Co2FeSi [No. 225], +3.6% [001]/[110] shear strain / PBEsol / Fermi-surface average of v_F: 2.063 10⁵ m/s / spin polarization P close to the Fermi level: -70.33 % / largest local spin magnetic moment μ_spin: 2.666 Bohr magnetons / E_strain: 6.395 meV/atom / τ_shear: 5.237 GPa [measured: unstrained Co2FeSi (L2_1 full Heusler, Fm-3m): ordered moment = 2.6 μB (for Fe, 300 K, XMCD at L2)]
1T-silicon ditelluride [No. 164], +1.2% [1-100] uniaxial strain / HSE06+D3(BJ) / Fermi-surface average of v_F: 5.475 10⁵ m/s / E_strain: 0.514 meV/atom / tension-positive uniaxial stress: 0.672 GPa
L12 Ni3Sn, +2.4% [001] uniaxial strain / r2SCAN / Fermi-surface average of v_F: 1.550 10⁵ m/s / E_strain: 3.594 meV/atom / tension-positive uniaxial stress: 4.115 GPa
AsAlNSb [No. 156] / PBEsol (remark: doubtful) / Fermi-surface average of v_F: 6.337 10⁵ m/s
AuAg [No. 11], keeping the AuIn lattice / PBEsol (remark: doubtful) / Fermi-surface average of v_F: 10.03 10⁵ m/s
RbPrSe2 [No. 166], at 0.5 GPa / PBEsol / Fermi-surface average of v_F: 0.421 10⁵ m/s / spin polarization P close to the Fermi level: 100 % / largest local spin magnetic moment μ_spin: 1.933 Bohr magnetons
GaSnBi2 [No. 225] / PBEsol (remark: doubtful) / Fermi-surface average of v_F: 9.812 10⁵ m/s
In2Si [No. 225] / WC / Fermi-surface average of v_F: 9.153 10⁵ m/s
titanium (Ti) [No. 191], -0.5% [0001] uniaxial strain / HSE06 / Fermi-surface average of v_F: 2.245 10⁵ m/s / E_strain: 0.374 meV/atom / tension-positive uniaxial stress: -1.524 GPa
NiAs-type zirconium monotelluride / vdW-DF-cx (remark: doubtful) / Fermi-surface average of v_F: 3.350 10⁵ m/s
TiMoN2 [No. 164] / WC (remark: doubtful) / Fermi-surface average of v_F: 3.287 10⁵ m/s
thallium(I) selenide (Tl2Se) [No. 164], keeping the In2Se lattice / r2SCAN+rVV10 (remark: doubtful) / Fermi-surface average of v_F: 8.129 10⁵ m/s